DFT results

- BaCO3 (space group R3m), +1% biaxial strain in the (0001) plane, other dimensions held: HSE06 hybrid DFT theoretical energy gap 6.28 eV
- As2 Hf1 Si2 Zr1 (space group P4mm), on the lattice of HfZrGe2As2: r2SCAN meta-GGA free-carrier plasma energy averaged over all directions 4.902 eV, in-plane Drude plasma frequency 5.739 eV, Drude plasma energy ħω_p along the c axis 2.494 eV, ρ × λ (directional average) 15.61 10⁻¹⁶ Ω m², basal-plane resistivity scaling figure of merit (ρ0λ) 11.57 10⁻¹⁶ Ω m², out-of-plane (c-axis) ρλ product 51.62 10⁻¹⁶ Ω m²
- Mn1 O6 Sn1 Sr2 (space group I4/m), +2.4% biaxial strain in the (001) plane, other dimensions held: AK13 net magnetic moment μ 0.30 Bohr magnetons per atom
- Li3 P1 Se4 (space group I-42m): SevenNet-0 (machine-learned potential) (remark: without LO-TO splitting) ω_max(Γ) 351 cm-1
- Ga2 S1 Se2 (space group Cm), -3% biaxial strain in the (100) plane: PBE0+SOC theoretical direct gap Eg,dir 2.645 eV
- Al1 B2 Ga1 P4 (space group Amm2): PET-OMAD-S (machine-learned potential) formation energy per atom -0.24 eV per atom
- Ca2 Ge2 Se1 Te3 (space group Pm): rev-vdW-DF2 electron effective mass m* 0.20 m_0
- Sr3Sb2O8 (space group R-3m): HISS+SOC (remark: doubtful: the cell is unstable against strain in DFT) C11 117.1 GPa, C12 47.54 GPa, C13 68.17 GPa, C33 231.6 GPa, C44 -24.43 GPa
- Cl1 F3 Pd1 Rb2 (space group Amm2): r2SCAN meta-GGA low-frequency dielectric constant 4.9
- Au3 K1 Na2 P1 Sb1 (space group R3m): DFT (PBEsol) lowest Γ-point phonon frequency excluding acoustic modes (imaginary reported as negative) 40.75 cm-1
- MgAl2S4 (space group P-42m): DFT (PBEsol) (remark: without LO-TO splitting) ω_max(Γ) 485 cm-1
- Sc4P3N (space group Pm-3m): HSE06 hybrid DFT θD from the mean sound velocity 625.1 K
- Al2 Li1 Pd1 (space group Fm-3m): r2SCAN meta-GGA theoretical density 4.987 g/cc, average nearest-neighbour interatomic distance 2.625 angstrom, a 6.063 angstrom, mean distance d_avg of the 8 nearest atoms from the Pd site 2.625 angstrom; vs experiment: a = 6.046 Å (diffraction)
- Mg1 Pt3 (space group Fmmm): DFT (PBEsol) theoretical energy gap 0.00 eV
- Ag2 Fe1 S4 Sn1 (space group Fmm2): PBEsol+SOC net magnetic moment μ 0.00 Bohr magnetons per atom
- Ta5NbSi2 (space group P-4m2): DFT (PBEsol) incompressibility 208 GPa
- Al2 Ni1 Pt1 (space group Fm-3m): BLYP cell volume per atom 14.2 A^3/atom
- Al1 O4 Sb1 (space group Cmmm): DFT-LDA cell volume per atom 10.1 A^3/atom
- Sc4LaBi3O12 (space group P1): DFT (PBEsol) average distance from La to its 4 nearest neighbors 2.427 angstrom
- Cu1 In5 S4 Se4 (space group P-42m): EV93 (remark: doubtful) directional harmonic mean hole mass ⟨1/mh*⟩⁻¹ 1.732 m_0
- Ir1 Ru1 (space group R-3m): r2SCAN meta-GGA theoretical density 17.57 g/cc, average nearest-neighbour interatomic distance 2.695 angstrom, a 2.695 angstrom, c-axis length 13.22 angstrom, mean distance d_avg of the 12 nearest atoms from the Ru site 2.696 angstrom
- Ag2 Ca1 Sn1 Te4 (space group I-42m): SevenNet-l3i5 (machine-learned potential) lowest Γ-point phonon frequency excluding acoustic modes (imaginary reported as negative) 15.60 cm-1
- Cd4 Hg2 S3 Te3 (space group Cm): vdW-DF3-opt1 formation energy per atom -0.35 eV per atom
- MgPbF6 (space group R-3): DFT-LDA (remark: doubtful: it includes the strain energy of another functional's geometry) formation energy per atom -2.73 eV per atom
- Zn5Se3STe (space group Cm), +2% biaxial strain in the (001) plane: HSE06 hybrid DFT theoretical direct gap Eg,dir 2.036 eV
- Al3 V2 Zn3 (space group C222): HSE06 hybrid DFT (remark: doubtful) cell volume per atom 14.8 A^3/atom
- Al1 Cu2 In1 S4 (space group I-42m), -1.5% uniaxial strain along [001]: PET-OMAD-S (machine-learned potential) (remark: without LO-TO splitting) ω_max(Γ) 443 cm-1
- Eu3 Se2 Sn2 Te3 (space group R3m): HSE06 hybrid DFT net magnetic moment μ 2.10 Bohr magnetons per atom
- Mg1 Te2 Zn1 (space group Pmc2₁): r2SCAN meta-GGA cell volume per atom 31.2 A^3/atom
- Fe1 Ru1 Ta1 Zn1 (space group F-43m): DFT (PBEsol) net magnetic moment μ 0.17 Bohr magnetons per atom
- Ag2 K1 Mg2 Rb1 Te4 (space group C222): DFT (PBEsol) low-frequency dielectric constant 12.4
- Li1 Mg1 P1 Pt1 (space group F-43m): PET-MAD-S 1.6 (machine-learned potential) aggregate compressional wave velocity VP 3.635 km/s, speed of sound (shear waves, polycrystal) 0.872 km/s, θD from the mean sound velocity 122.4 K